DFT results

According to DFT (r2SCAN), Cs2CuSbCl6 (space group Fm-3m) has a formation energy of -1.48 eV/atom. According to SevenNet-0 (machine-learned potential), the rubidium sodium ruthenium fluoride RbNaRuF6 (space group P312) has an elastic constant C44 of 10.66 GPa, a Poisson's ratio (Hill average) of 0.335, a longitudinal speed of sound in a polycrystal of 3.230 km/s, a transverse speed of sound in a polycrystal of 1.610 km/s and an elastic Debye temperature of 202.3 K. According to DFT (r2SCAN), the francium potassium copper antimonide FrK2Cu3Sb2 (space group R-3m) has a calculated smallest direct gap of 1.339 eV. According to DFT (LDA), sodium aluminum double tungstate (NaAlW2O8) (space group P-3m1) has a formation energy of -2.57 eV/atom. At the rev-vdW-DF2 level, ScSe3 (space group Cmcm) (-2.4% uniaxial strain along [010]) shows a density of states within about 0.2 eV of the Fermi level of 0.230 states/eV per atom, an energy relative to the unstrained cell of 3.239 meV/atom and a uniaxial stress, positive in tension of -1.918 GPa. At the DFT (PBEsol) level, the Zn-Ga compound ZnGa3 (space group P4/mmm) (uniaxially strained by +1.5% along [110]) (remark: doubtful) shows an energy relative to the unstrained cell of 1.030 meV/atom. At the DFT (PBEsol) level, the Nb-W-V compound Nb5WV4 (space group P4/mmm) shows a formation energy of 0.04 eV/atom. At the hybrid DFT (HSE06) level, the Ag-Au-In compound Ag3AuIn8 (space group P422) shows a calculated band gap of 0.00 eV. According to HISS+SOC, NiAs-type platinum monobismuthide (space group P63/mmc) has a calculated band gap of 0.00 eV. Measurements on it find a band gap of 0 eV (B8_1, a metal, no gap). At the GLLB-SC level, the magnesium molybdenum oxide Mg2MoO5 (space group Cmcm) (under 10 GPa pressure) shows a calculated band gap of 3.21 eV. According to r2SCAN+rVV10, C6N6O3 (space group P21) (+2.25% equibiaxial strain in (001)) (remark: doubtful: the cell may not be fully relaxed) has a mean electron effective mass of 2.61 m_e. According to PET-MAD-S 1.6 (machine-learned potential), Ru7Pt (space group Fmm2) (-2% uniaxial strain along [010]) has a volume of 13.6 Å³/atom. At the hybrid DFT (HSE06) level, ordered Ga0.8Al0.2As0.6Sb0.4 (space group Imm2) (under biaxial strain of +1.5% in the (100) plane, other dimensions fixed) shows a mean distance to the nearest neighbour of 2.548 Å, a shortest distance from Sb to its first shell of neighbours of 2.631 Å and a longest distance from Sb to its first shell of neighbours of 2.645 Å. At the MACE-MPA-0 (machine-learned potential) level, GeSiO3 (space group Pm-3m) shows a volume of 9.5 Å³/atom. At the vdW-DF-C09 level, the zinc iridium bromide ZnIrBr6 (space group R-3) shows a density of states within about 0.2 eV of the Fermi level of 0.660 states/eV per atom. At the SOGGA11 level, Fe2LaO (space group Imma) shows a density of states within about 0.2 eV of the Fermi level of 0.586 states/eV per atom, a spin polarisation near the Fermi level of -32.02 % and a largest spin moment on one atom of 0.764 μB. According to DD-RSH-CAM, Ba2GaVO6 (space group Fm-3m) has a calculated band gap of 3.74 eV. At the optB88-vdW level, the barium silver arsenide BaAg2As2 (space group I4/mmm) (uniaxially strained by +1.6% along [001]) shows a calculated band gap of 0.00 eV. At the PBEsol+SOC level, HfVO4 (space group P-421m) shows a density of states within about 0.4 eV of the Fermi level of 0.352 states/eV per atom, a largest spin moment on one atom of 1.003 μB and a largest orbital moment on one atom, in size of 0.025 μB. According to AM05, Bi2PS (space group R-3m) (on the lattice of Bi2AsS) has a calculated band gap of 0.00 eV. At the DFT (r2SCAN) level, the Ir-Co-Cu-Al compound IrCo2Cu2Al (space group Imm2) shows a volume of 12.5 Å³/atom. At the r2SCAN+D3(BJ) level, the strontium platinum oxide SrPtO3 (space group P6322) shows a calculated smallest direct gap of 2.608 eV. According to DFT (PBEsol), ordered Hg2SnS1.5Te1.5 (space group P3m1) has a formation energy of -0.14 eV/atom. At the DFT (PBEsol) level, the hafnium niobium carbide HfNbC2 (space group P4/mmm) shows a density of states within about 0.2 eV of the Fermi level of 0.298 states/eV per atom and a mean Fermi velocity of 7.102 10⁵ m/s. According to hybrid DFT (HSE06), the zirconium palladium selenide Zr6PdSe2 (space group P-62m) has a volume of 19.9 Å³/atom. According to DFT (PBEsol), the Y-Ni-Pd-Ga compound Y2NiPdGa (space group Imm2) (keeping the Y2NiPdSi lattice) (remark: doubtful: the average over energy may be far from the value at the Fermi level itself, and can even change the other way) has a density of states within about 0.2 eV of the Fermi level of 0.794 states/eV per atom. According to DFT (PBEsol), the lead gallium telluride PbGa2Te4 (space group Cccm) has a volume of 30.9 Å³/atom. According to DFT (r2SCAN), the vanadium nickel germanide VNiGe (space group P-6m2) has a volume of 12.6 Å³/atom. According to DFT (PBEsol), Sb2S2Te (space group I4/mmm) has a lowest optical phonon at the zone centre (negative if imaginary) of -63.30 cm⁻¹, a reflectance at 589 nm of 65.88 %, a refractive index at 589 nm of 4.909, an extinction coefficient at 589 nm of 4.758, a refractive index at 193 nm of 1.225 and an extinction coefficient at 193 nm of 1.761. According to r2SCAN+D3(BJ), C2N2Te3 (space group Pnma) (+1.2% equibiaxial strain in (100)) has a mean electron effective mass of 0.63 m_e. According to r2SCAN+D3(BJ)-ATM, the Mg-Pd-Ga compound MgPd6Ga (space group P4/mmm) has a volume of 14.8 Å³/atom. According to SevenNet-l3i5+D3(BJ) (machine-learned potential), chlorothiazide (C7H6ClN3O4S2) (space group P1) has a volume of 11.1 Å³/atom. In the lab, it shows a volume of 11.34 Å³/atom (130 K, diffraction).